First-principles data

1. Y2Te5O13 (space group P-1): DFT (r2SCAN) bulk elastic modulus 38 GPa
2. cubic SrRuO3: DFT (r2SCAN) bulk elastic modulus 184 GPa [experiment: SrRuO3 (orthorhombic perovskite, Pnma): bulk modulus 192 GPa (powder, 300 K, high-pressure XRD equation of state)]
3. Ba3Ti2O6 (space group I4/mmm): DFT (r2SCAN) bulk elastic modulus 106 GPa
4. Fe3Pd (space group Fm-3m): DFT (r2SCAN) bulk elastic modulus 179 GPa
5. Bi6CoO12 (space group P-1): DFT (r2SCAN) bulk elastic modulus 70 GPa
6. Sc2Rh3Au3 (space group P4mm): DFT (r2SCAN) bulk elastic modulus 166 GPa
7. ErAgTe2 (space group P-421m): r²SCAN+rVV10 bulk elastic modulus 50 GPa
8. BiFeSb14Te24 (space group Cm): r²SCAN+rVV10 bulk elastic modulus 30 GPa
9. Ti2VPd (space group P42/mmc): DFT (r2SCAN) bulk elastic modulus 144 GPa
10. MgMoB4 (space group P6/mmm): r²SCAN+rVV10 bulk elastic modulus 216 GPa
11. ZrP2 (space group Pnma): DFT (r2SCAN) bulk elastic modulus 131 GPa
12. B2 DyAl: DFT (r2SCAN) bulk elastic modulus 68 GPa
13. Hg2GeO4 (space group Pnma): DFT (r2SCAN) bulk elastic modulus 51 GPa
14. Ni3O(OH)4 (space group P-3m1): r²SCAN+U+rVV10 bulk elastic modulus 81 GPa
15. InAl4Sb5 (space group Imm2): DFT (r2SCAN) bulk elastic modulus 53 GPa
16. Hg3ZnS4 (space group P-43m): r²SCAN+rVV10 bulk elastic modulus 66 GPa